Calculated properties

With DFT-PBE, we obtain for orthorhombic Sn2GeSiO8 [Imm2] a computed band gap of 1.76 eV.
With HSE06@PBE, we obtain for the (10-10) surface of 2H-SiC [P63mc] (8.0 Å film, hydrogen-capped) a computed band gap of 3.98 eV. As measured, bulk SiC (2H, P63mc) has a band gap of 3.2 eV.
Calculations on a sheet of HfSSe [C2/m] (2 layers) with HSE06@PBE yield a computed band gap of 1.46 eV.
With rVV10, we obtain for AlN [P-6m2] a computed band gap of 1.82 eV. Measurements on AlN (P63mc) find a band gap of 6.23 eV (300 K).
Calculations on a freestanding sheet of tetragonal ferrous selenide [P4/nmm] (4-layer-thick film) with rev-vdW-DF2 (remark: doubtful) yield a computed band gap of 0.00 eV.
With DFT-PBE, we obtain for monoclinic copper diphosphide [P21/c] a computed band gap of 0.83 eV. Experimentally, it has a band gap of 1.55 eV (optical absorption edge at room temperature).
With HSE06@PBE, we obtain for the (110) orthorhombic ZrGeTe4 surface [Cmc21] (t_film = 3.8 Å) a computed band gap of 2.02 eV. When ZrGeTe4 (Cmc21) is measured, the optical gap is 0.5 eV (roughly, an indirect gap, at room temperature, from a Tauc plot, on bulk flakes).
Calculations on a freestanding sheet of ordered GaTe0.5Se0.5 with SCAN yield a computed band gap of 1.59 eV.
With rSCAN, we obtain for triclinic HfZrTi2N4O2 [P1] a computed band gap of 2.01 eV.
Calculations on tetragonal ordered Ta0.5Nb0.5Co3 [P4/mmm] with DFT-PBEsol yield a computed band gap of 0.00 eV.
With PBEsol+D3(BJ), we obtain for monoclinic Cd3HgTe2S2 [Cm] (remark: doubtful: so small a gap may close between the k-points) a computed band gap of 0.02 eV.
Calculations on orthorhombic PbSn3O8 [Cmmm] with PBE+D3(BJ) yield a computed band gap of 0.21 eV.
With RPBE, we obtain for the (100) orthorhombic In2PBr surface [Pmn21] (t_film = 4.1 Å) a computed band gap of 0.90 eV.
Calculations on SnGe3I8 [R-3m] with rVV10 yield a computed band gap of 1.68 eV.
Calculations on the (100) surface of TiO2-II [Pbcn] (9.1 Å film) with DFT-r2SCAN yield a computed band gap of 2.85 eV. Measurements on TiO2 (Pbcn) find a band gap of 3.18 eV (powder, nanostructure, valence-loss EELS and UV-VIS diffuse reflectance).
With DFT (LDA), we obtain for a freestanding sheet of orthorhombic PbSn2O3 [Pmmn] (2-layer-thick film) a computed band gap of 1.17 eV.